Mn(SCN)2 (C2/m): calculated and measured properties

Néel temperature. Calculations give 100 K with DFT-r2SCAN. Measurements give 28 K (from the magnetic susceptibility, on a powder).

Volume. Calculations give 17.4 Å³/atom with r²SCAN+rVV10. In the lab it is 18.02 Å³/atom (2 K, diffraction).

Band gap. Calculations give 3.70 eV with DFT-HSE06 and 2.19 eV with r²SCAN+rVV10. Experiment gives 4.2 eV (powder, diffuse reflectance).